SnMn2CoO6 (R3)
functional: LDA
net magnetic moment μ: 0.90 Bohr magnetons per atom

Al2Co3La5 (I213)
functional: PBE
maximum site-projected spin moment: 0.000 μ_B

ordered MoS1.5Se0.5 (P3m1), ε = -3% along [0001], all other strain components zero
functional: PBE+D3(BJ)
average nearest-neighbor distance: 2.417 angstrom
d_min(Mo–first shell): 2.392 angstrom
longest Mo bond length in the first coordination shell: 2.514 angstrom

CdHgI4 (P-4m2), -2.25% biaxial strain in the (001) plane
functional: r2SCAN+rVV10
calculated direct band gap: 1.854 eV

SiO2 (I41/amd)
functional: WC
relative total energy (C2 phase taken as zero): -18.04 meV atom⁻¹

Cd2SrAs2 (P-3m1), [1-100] axis strained uniaxially by +2%
functional: PBEsol
a-axis lattice constant: 4.503 angstrom
length of lattice vector c: 7.303 angstrom
density ρ: 6.063 g/cm3
average nearest-neighbor distance: 2.803 angstrom
d_min(Cd–first shell): 2.717 angstrom
longest Cd bond length in the first coordination shell: 2.807 angstrom
expt.: unstrained Cd2SrAs2 (P-3m1): a = 4.46, c = 7.42 Å

MgSiN2 (P-6m2)
functional: PW91
formation energy per atom: 0.30 eV/atom

Al3NiRu2 (P-3m1)
functional: PBE
atomic volume: 13.0 Å^3/atom

wurtzite InAs (P63mc), +3% (0001) biaxial strain, out-of-plane dimension fixed
functional: LDA
strain energy per atom: 20.00 meV atom⁻¹
average in-plane stress (σxx + σyy)/2 (tensile > 0): 3.725 GPa

Mg3ZnO4 (R-3m)
functional: PBEsol
relative total energy (Cmmm phase taken as zero): 2.73 meV atom⁻¹

AsSbSe3, 2D sheet
functional: HSE06
remark: doubtful: the step to a band edge, which was taken from another method's bands, may not hold here
VBM depth below vacuum: 5.54 eV

ZnN2H4S (P21)
functional: PET-OMAD-S (machine-learned potential)
softest optical mode frequency at q = 0 (negative if unstable): 74.57 cm^-1

MgZnRh4O8 (F-43m)
functional: PBEsol
remark: doubtful
formation energy per atom: -1.08 eV/atom

Al3NiPt (P3m1)
functional: PBE
a-axis lattice constant: 4.151 angstrom
length of lattice vector c: 5.075 angstrom
density ρ: 7.340 g/cm3
average nearest-neighbor distance: 2.486 angstrom

NiScLaO4 (I4mm)
functional: MACE-MPA-0 (machine-learned potential)
atomic volume: 12.3 Å^3/atom

YAlO3 (Imma), +1.5% uniaxial strain along [001]
functional: PBEsol
longest Y bond length in the first coordination shell: 2.330 angstrom
mean transverse strain ε_trans: -0.409 %

Pd4Se (P-421c), (001) biaxial strain, ε = -1%
functional: PBE
DOS within ~0.2 eV of EF: 0.469 states/eV per atom

TaTi5C4 (P3m1)
functional: r2SCAN+rVV10
net magnetic moment μ: 0.10 Bohr magnetons per atom

Co12MoNb3 (P4/mmm)
functional: SevenNet-0 (machine-learned potential)
formation energy per atom: -0.12 eV/atom

Pb3SiS8 (R-3m)
functional: LDA
a-axis lattice constant: 7.592 angstrom
length of lattice vector c: 16.75 angstrom
density ρ: 5.398 g/cm3
average nearest-neighbor distance: 2.456 angstrom
d_min(Pb–first shell): 2.668 angstrom
longest Pb bond length in the first coordination shell: 2.671 angstrom

Ge (P43212)
functional: r2SCAN
isotropic aggregate VS: 3.093 km s⁻¹
Debye temperature derived from elastic moduli: 367.4 K
expt.: Ge (Fd-3m): transverse speed of sound = 3.18 km/s (298 K, quasi-isotropic), Debye temperature = 362 K (below 4 K)

GaInAsP (Pm)
functional: PBE
atomic volume: 25.0 Å^3/atom

GaB4N5 (R3m)
functional: PBEsol
atomic volume: 6.9 Å^3/atom

3C-SiC (F-43m), -0.5% biaxial strain in the (111) plane
functional: PBEsol
a-axis lattice constant: 4.346 angstrom
density ρ: 3.244 g/cm3
average nearest-neighbor distance: 1.880 angstrom
d_min(C–first shell): 1.880 angstrom
longest C bond length in the first coordination shell: 1.886 angstrom
perpendicular strain ε⊥ along the (111) normal: 0.108 %
expt.: unstrained SiC (3C, F-43m): density = 3.211 g/cm³; unstrained SiC (cubic, F-43m): a = 4.348 Å